Simulation summary

Heusler ScPd2Pb by r²SCAN => calculated band-gap energy 0.00 eV
CoMnFe2O6 (space group R3) by r2SCAN+U => highest magnetic moment on any atom 3.90 μB, magnetization 0.47 T, energetic preference for ferromagnetism over the lowest-lying alternative ordering -79 meV per magnetic atom
NaU3O8 (space group R-3) by r2SCAN+U => ρ 9.29 g/cm^3, formation energy with respect to competing phases 3 meV atom⁻¹
Ca3Bi6Te2Cl8 (space group P-3m1), spin-unpolarized by r2SCAN+rVV10 => atomic volume 31.4 Å^3/atom
La3WN5 (space group Amm2) by r²SCAN => atomic volume 15.7 Å^3/atom
MnZnGa (space group I4mm) by r²SCAN => highest magnetic moment on any atom 3.54 μB, magnetization 0.00 T, abs((N_↑ − N_↓)/(N_↑ + N_↓)) at EF 0.0 %, energetic preference for ferromagnetism over the lowest-lying alternative ordering -16 meV per magnetic atom
Cs2NiPdF6 (space group R3m) by r2SCAN+U => atomic volume 16.9 Å^3/atom
LiVF3 (space group R32) by r2SCAN+rVV10 => highest magnetic moment on any atom 2.16 μB, magnetization 0.00 T, energetic preference for ferromagnetism over the lowest-lying alternative ordering -112 meV per magnetic atom
Li2TiSiO5 (space group P4/nmm) by r²SCAN => calculated minimum direct band gap 4.12 eV
Lu3TaO4N2 (space group P1) by PBEsol, Reuss's bound at 300 K => PBEsol Reuss bulk modulus KR at 300 K 162.8 GPa
La2PoI2 (space group P-3m1) by r2SCAN+rVV10 => atomic volume 39.8 Å^3/atom
K6Po2Te (space group Immm) by r2SCAN+rVV10 => atomic volume 46.6 Å^3/atom
sulvanite-type Cu3TaS4 (space group P-43m) by r²SCAN => ρ 5.01 g/cm^3, formation energy with respect to competing phases -64 meV atom⁻¹, E_coh 4.65 eV per atom
Cd2Mn3O8 (space group C2/m) by PBE => enthalpy of formation -1.54 eV per atom
RaSi2O3S2 (space group Cmc21) by r2SCAN+rVV10 => net magnetic moment μ 0.00 Bohr magnetons per atom
Mn5O9 (space group P2/m) by r2SCAN+U => highest magnetic moment on any atom 3.19 μB, magnetization 0.00 T, energetic preference for ferromagnetism over the lowest-lying alternative ordering -22 meV per magnetic atom
Mn2TlAsTe (space group I4mm), transition: Néel by r2SCAN+rVV10 fit to orders => mean-field Néel temperature T_N from energy mapping 1225 K, Curie-Weiss temperature from energy mapping -2120 K
LiW6Ge (space group Pm-3) by r²SCAN => enthalpy of formation 0.25 eV per atom
double perovskite La2MgHfO6 by r²SCAN => ρ 7.28 g/cm^3, formation energy with respect to competing phases -3 meV atom⁻¹, E_coh 6.93 eV per atom
tavorite-type Fe(SO4)F (space group C2/c) by r2SCAN+U => atomic volume 11.8 Å^3/atom
CoFeVO5 (space group P-1) by r2SCAN+U => enthalpy of formation -1.91 eV per atom
HfSn2O6 (space group P2) by r²SCAN => enthalpy of formation -2.43 eV per atom
KCu3S2 (space group C2/m) by HSE06 => calculated band-gap energy 1.50 eV; vs lab value: band gap = 1.46 eV (powder, UV-vis absorption)
KNbMoO6 (space group Cm) by r²SCAN => enthalpy of formation -2.45 eV per atom